Simulation summary

Calculations on TiGe (P2_1/m) with MS-PBEl yield an average DOS within approximately ±0.4 eV of the Fermi level of 0.517 states/eV per atom.
With PBEsol, we obtain for cubic perovskite TaCsO3 a lowest Γ-point phonon frequency excluding acoustic modes (imaginary reported as negative) of -215.7 cm-1.
With PET-OMat-S (machine-learned potential), we obtain for TiMoN (P4/nmm) a c44 of 104.4 GPa, a Hill-averaged Poisson ratio of 0.285, a polycrystalline longitudinal elastic wave velocity vl of 7.401 km/s, a polycrystalline shear wave velocity of 4.057 km/s and an elastic Debye temperature θD of 588.6 K.
Calculations on ZnSnTe2 (P3m1) with r2SCAN+rVV10 (remark: without LO-TO splitting) yield an ω_max(Γ) of 212 cm-1.
Calculations on PbZn2SeS3 (Cm) with PBE0 yield a calculated Eg^dir of 2.165 eV.
Calculations on CuSiO3 (Pmma) (uniaxial [010] strain of +3%) with rVV10 (remark: not the ground state) yield a volume per atom of 12 Å3/atom. Experimentally, unstrained CuSiO3 (R-3) has a volume of 15.50 Å³/atom (diffraction).
With MACE-MPA-0+D3(BJ) (machine-learned potential), we obtain for Sb4S5 (P2_1) (at 2 gigapascals) (remark: doubtful: it relaxed to a cell whose proportions differ from the given one's by over 8%; without LO-TO splitting) an ω_max(Γ) of 342 cm-1.
Calculations on ZrPtNi4 (F-43m) with HSE06 (remark: without LO-TO splitting) yield an ω_max(Γ) of 373 cm-1.
With HSE06, we obtain for CoNi2Ga (P4/mmm) (remark: doubtful) a volume per atom of 12 Å3/atom.
Calculations on InZrSc2 (Pmmm) with PBEsol yield a volume per atom of 22 Å3/atom.
With HSEsol, we obtain for AlNbMn (P6_3/mmc) (in the unit cell of TiNbAl) (remark: doubtful) an average DOS within approximately ±0.2 eV of the Fermi level of 0.478 states/eV per atom.
With HSE12s, we obtain for Cu3AgIr (Cm) a volume per atom of 14 Å3/atom.
Calculations on ordered RuAl0.5Ga0.5 (P4/mmm) with PBEsol yield a compression modulus of 226 GPa.
With OFR2, we obtain for Mo2W (P4/nmm) (in the unit cell of TaMo2) a calculated band gap Eg of 0.0 eV.
Calculations on GaIn2BP4 (Pmm2) with PET-OMAD-S (machine-learned potential) yield a ΔEf of -0.1 eV atom⁻¹.
Calculations on beta′-MoO3 (P21/c) (+2.25% shear strain between [010] and [001]) with r2SCAN (remark: doubtful: the cell may not be fully relaxed) yield an average nearest-neighbor distance of 1.767 angstrom.